compound & symmetry & case & method & remark & result & observed \\
\hline
ferroselite (FeSe$_2$) & - & - & r²SCAN0 & - & Θ$_D$ 472 K & Debye temperature = 366 K (calorimetric) \\
Mg$_7$Si$_4$O$_{14}$(OH)$_2$ & No. 5 & - & optB86b-vdW & - & V/N 9.4 A^3/atom & Mg7Si4O14(OH)2 (Pmma): volume = 9.28 Å³/atom (diffraction) \\
CaIrO$_3$ & No. 63 & - & PBE+D3 & - & bulk elastic modulus 169 GPa & bulk modulus = 181 GPa (single crystal, single-crystal compression to 8 GPa) \\
hexagonal YAlO$_3$ & No. 194 & r2SCAN-optimized structure & G₀W₀@r²SCAN & - & calculated E$_g$ (direct) 6.62 eV & - \\
Bi4GeTe7 & P-3m1 & - & BLYP & it relaxed far from the starting structure & V/N 56.6 A^3/atom & - \\
α-MoSi$_2$ & No. 139 & - & r²SCAN0 & - & bulk elastic modulus 241 GPa & bulk modulus = 193.5 GPa (tetragonal, sample density 6.041 g/cm3, about 97% dense) \\
CaCuP$_2$O$_7$ & No. 14 & - & HSE06+D3 & - & calculated E$_g$ (direct) 4.29 eV & - \\
LaCuOTe & No. 129 & - & rVV10 & - & a 4.218 angstrom; c 9.488 angstrom & a = 4.181, c = 9.342 Å (Rietveld refinement of powder diffraction) \\
half-Heusler GdPdBi & - & - & r²SCAN0 & - & calculated E$_g$ (direct) 1.24 eV & band gap = 0.08 eV (polycrystal, Arrhenius slope of high-temperature resistivity) \\
SnP$_2$S$_6$ & No. 146 & - & AM05 & it relaxed far from the starting structure & a 6.072 angstrom; c 32.158 angstrom & a = 5.999, c = 19.424 Å (layered rhombohedral R3, hexagonal setting) \\
CuSiO3·H2O & R-3 & - & vdW-DF2 & - & formation enthalpy -1.63 eV/atom & formation enthalpy = -324.8 kcal/mol for CuSiO3(H2O), or -1.761 eV/atom (dioptase) \\
pyrite-type NiS$_2$ & - & - & BLYP & - & formation enthalpy -0.17 eV/atom & formation enthalpy = -130 kJ/mol \\
LuNi$_2$B$_2$C & No. 139 & - & BLYP & - & formation enthalpy -0.48 eV/atom & - \\
3R-AgInO$_2$ & - & - & SCAN & - & a 3.279 angstrom; c 18.879 angstrom & a = 3.276, c = 18.875 Å (3-layer polytype, powder X-ray diffraction) \\
Si & - & r2SCAN-optimized structure & G₀W₀@r²SCAN & - & calculated E$_g$ (direct) 3.42 eV & smallest direct gap = 3.4 eV (diamond, approximate) \\
cubic double perovskite Ba$_2$MgWO$_6$ & - & - & revPBE & the highest of several & longitudinal-optical (LO) phonon frequency at the Brillouin zone center 660 cm-1 & - \\
bcc Cs & - & - & r²SCAN, Reuss's bound at 300 K & - & bulk elastic modulus 2 GPa & bulk modulus = 2 GPa (298 K, isothermal) \\
Tl$_2$SnS$_3$ & No. 12 & - & MS2 & - & formation enthalpy -0.40 eV/atom & - \\
LiInS2 & Pna21 & - & DFT-HSE06 & - & V/N 22.9 A^3/atom & volume = 22.43 Å³/atom (diffraction) \\
Cs5P5Se12 & P-4 & - & rev-vdW-DF2 & - & formation enthalpy -0.62 eV/atom & - \\
stannite-type Cu$_2$ZnSnSe$_4$ & - & - & BLYP & without LO-TO splitting & highest-frequency Γ mode without LO–TO splitting 198 cm-1 & Cu2ZnSnSe4 (I-4): highest zone-centre phonon = 236 cm⁻¹ (powder, Raman) \\
chalcopyrite CdSiAs$_2$ & No. 122 & r2SCAN-optimized structure & G₀W₀@r²SCAN & - & calculated band-gap energy 1.49 eV & band gap = 1.6 eV (chalcopyrite, 298 K) \\
K$_3$GdF$_6$ & No. 14 & - & PBE0 & - & magnetization M 0.70 μ_B/atom & - \\
Tl$_4$Ta$_2$S$_{11}$ & No. 2 & r2SCAN+rVV10 optimized structure & DD-r²SCANH with spin-orbit coupling & - & calculated E$_g$ (direct) 2.42 eV & - \\